Q: What does Meep, on r²SCAN give for HfCuSiAs [P4/nmm]?
A: The ER of the wire-grid polarizer (WGP) at 365 nm is 35.9 dB and the transmittance of the wire-grid polariser at a wavelength of 365 nm is 63 %.

Q: What does r²SCAN give for GaCu₂Sc₃ [P-3m1]?
A: The net spin moment is 0.00 Bohr magnetons per atom.

Q: What does HSE give for SnIn₂ZnO₆ [Ibca] (temperature: 300)?
A: The maximum directional lattice thermal conductivity κ_lat at T = 300 K (BTE with HSE06 force constants) is 5.35 W m⁻¹ K⁻¹, the isotopically pure mean κL at 300 K (HSE06, BTE) is 5.24 W m⁻¹ K⁻¹, the relative weight of the four-phonon channel in the scattering of phonons that carry heat, from HSE06-based Boltzmann transport at 300 K is 6.9 %, the mean free path above which phonons carry half of the heat at 300 K (Boltzmann transport, HSE06) is 60.2 nm, the a-axis lattice thermal conductivity at 300 K (BTE, HSE06) is 5.11 W m⁻¹ K⁻¹ and the BTE-calculated LTC along the b axis at 300 K using HSE06 is 5.21 W m⁻¹ K⁻¹.

Q: What does G₀W₀@r²SCAN give for Si₂BP [I-42d]?
A: The calculated G0W0+SOC direct band gap is 1.07 eV and the calculated offset of the smallest direct gap above the band gap in G0W0 with SOC is 0.00 eV.

Task: estimate the r²SCAN+D4 result for ZrSe₅ [Cmcm] (remark: only rough, in a semimetal).
Answer: principal plasma energy ratio ħω_p,mid/ħω_p,max 0.61

Q: What does r²SCAN+D4 give for the (0001) surface of Sc₂SiI₂ [R-3m]?
A: The surface energy per unit area is 0.10 J/m2.

Task: estimate the Boltzmann equation in r²SCAN+rVV10 result for clinosafflorite (cobalt diarsenide).
Answer: relative coherence contribution to the lattice thermal conductivity at 300 K (BTE, r2SCAN) 0.54 %, ratio of κL in the most conductive direction to that in the least conductive at 300 K (Boltzmann transport, r²SCAN) 1.45, 300 K lattice thermal conductivity (LTC) in the lowest-κ direction from r2SCAN Boltzmann transport calculations 22.97 W m⁻¹ K⁻¹, r2SCAN BTE mode-averaged phonon linewidth normalized by frequency at 300 K 0.27 % and direction-averaged lattice contribution to the thermal conductivity at 300 K from Boltzmann transport theory at the r2SCAN level 29.74 W m⁻¹ K⁻¹
Measurements on it find a thermal conductivity of 11.7 W/(m K) (polycrystal, 300 K, total thermal conductivity).

Q: What does PBEsol+DMFT at 600 K with no U on the anions give for Bi5Fe2O12 [C2/m] (double counting: following, bands: pbesol, kelvin: 600, wavelength: 633) (remark: as a metal, which may be false)?
A: The Eg (paramagnetic, DMFT optics) is 0.0 eV, the 633 nm optical reflectivity within DMFT is 23 %, the optical absorption coefficient α at λ = 633 nm (DMFT) is 14.4 per μm, the DMFT optical spectral weight below 0.5 eV relative to band theory is 34 %, the α_sol (flat metal surface, DMFT) is 76 % and the visible light transmittance of a 10 nm metal film (DMFT) is 68 %.

Task: estimate the r²SCAN result for CuCaAs [Pnma].
Answer: r2SCAN phonon thermal conductivity in the a direction at 300 K from Boltzmann transport theory 0.72 W m⁻¹ K⁻¹, κph(300 K) parallel to b from the Peierls–Boltzmann equation at the r²SCAN level 0.95 W m⁻¹ K⁻¹, c-axis phonon thermal conductivity κph at T = 300 K (Boltzmann transport equation, r²SCAN meta-GGA) 0.68 W m⁻¹ K⁻¹, phonon mean free path at which the normalized cumulative κL reaches 0.5 (BTE with r2SCAN, T = 300 K) 12.9 nm, isotopically pure average lattice thermal conductivity at 300 K (r2SCAN, BTE) 0.78 W m⁻¹ K⁻¹ and four-phonon contribution to the total scattering rate of heat-carrying phonons at 300 K (BTE, r2SCAN) 21.0 %

Task: estimate the HSE result for CdCu₂SiTe₂Se₂ [Fmm2].
Answer: calculated bandgap energy 1.18 eV

Q: What does r²SCAN give for PbFCl-type calcium chlorofluoride?
A: The cell volume per atom is 17.1 Å^3/atom.
Measurements on it find a volume of 17.23 Å³/atom (diffraction).

Task: estimate the r²SCAN+rVV10 result for spinel MgY₂Te₄.
Answer: net spin moment 0.00 Bohr magnetons per atom

Task: estimate the HSE result for Bi₂CaSe₄ [R-3m].
Answer: calculated minimum vertical gap between the valence and conduction bands 1.19 eV

Q: What does HSE give for Sc2WO6 [P42/mnm] (wavelength: 589)?
A: The index of refraction at λ = 589 nm (HSE06) is 2.19 and the birefringence Δn (λ = 589 nm, HSE06 bands) is 0.083.

Q: What does HSE give for β-cuprous thiocyanate [R3m]?
A: The cell volume per atom is 17.9 Å^3/atom.
When CuSCN (Pbca) is measured, the volume is 16.53 Å³/atom (diffraction).

Q: What does r²SCAN+rVV10 give for the (110) surface of NaAlTe2 [I4/mcm] (remark: may be polar)?
A: The surface energy per unit area is 0.79 J/m2.